Calculated properties

Formula & Symmetry & experimental value & Method & Remark & Result \\
\hline
AgInTe$_2$ (silver indium telluride) & Pna2$_1$ & AgInTe2 (I-42d): smallest direct gap = 1.12 eV (300 K, absorption) & HSE06 hybrid DFT & - & calculated minimum vertical gap between the valence and conduction bands 1.06 eV \\
Li$_4$MgZn$_{11}$In$_{20}$Te$_8$Se$_{36}$ & C2 & - & HSE06 hybrid DFT & - & calculated minimum vertical gap between the valence and conduction bands 1.75 eV \\
MgZnS$_2$ & Pna2$_1$ & - & HSE06 hybrid DFT & - & calculated minimum vertical gap between the valence and conduction bands 3.97 eV; mass per unit volume 2.99 g/cm³; energy relative to competing phases 14 meV per atom \\
RbMgAlH$_6$ & P3m1 & - & r2SCANh & - & calculated minimum vertical gap between the valence and conduction bands 3.93 eV; calculated E$_g$ (with SOC) 3.87 eV; mass per unit volume 1.50 g/cm³; energy relative to competing phases 111 meV per atom \\
rock-salt CsF & Fm-3m & - & HSE06 hybrid DFT & - & calculated minimum vertical gap between the valence and conduction bands 7.49 eV \\
LaBi$_2$CuO$_4$Br$_2$ & I$\bar{4}$m2 & - & HSE06 hybrid DFT & - & calculated minimum vertical gap between the valence and conduction bands 1.70 eV; calculated E$_g$ (with SOC) 1.37 eV; mass per unit volume 7.22 g/cm³; energy relative to competing phases 3 meV per atom \\
Mg$_2$S$_2$Cl$_3$ & C2 & - & HSE06 hybrid DFT & - & calculated minimum vertical gap between the valence and conduction bands 3.15 eV \\
AcSCl & F-43m & - & HSE06 hybrid DFT & - & calculated minimum vertical gap between the valence and conduction bands 4.81 eV; calculated E$_g$ (with SOC) 4.67 eV \\
Zn$_{11}$Fe$_4$PtI$_{32}$ & P1 & - & HSE06 hybrid DFT & - & calculated minimum vertical gap between the valence and conduction bands 2.24 eV \\
Sr$_2$Cu$_2$CdTiS$_6$ & P2$_1$/c & - & r2SCAN meta-GGA & - & calculated minimum vertical gap between the valence and conduction bands 0.56 eV; calculated E$_g$ (with SOC) 0.41 eV \\
TlDy$_{15}$O$_{23}$(O$_2$) & P1 & - & HSEsol & 4f levels left out & calculated minimum vertical gap between the valence and conduction bands 4.30 eV; calculated E$_g$ (with SOC) 4.22 eV \\
V$_2$W$_4$O$_{17}$ & C2/m & - & r2SCAN meta-GGA & - & calculated minimum vertical gap between the valence and conduction bands 1.52 eV \\
La$_4$Ti$_3$O$_{12}$ & R$\bar{3}$ & optical gap = 3.9 eV (at an unstated temperature, from a diffuse-reflectance Tauc plot, on a powder), band gap = 3.95 eV (powder, diffuse reflectance onset) & HSE06 hybrid DFT & - & calculated minimum vertical gap between the valence and conduction bands 4.57 eV; calculated E$_g$ (with SOC) 4.55 eV \\
MgHfO3 & R-3 & - & HSE06 hybrid DFT & - & calculated minimum vertical gap between the valence and conduction bands 6.79 eV; mass per unit volume 7.25 g/cm³; energy relative to competing phases 55 meV per atom \\
RbAg(OH)4 & C2/m & - & HSE06 hybrid DFT & - & calculated minimum vertical gap between the valence and conduction bands 3.24 eV \\
HfSeS & F$\bar{4}$3m & - & HSE06 hybrid DFT & - & calculated minimum vertical gap between the valence and conduction bands 0.99 eV \\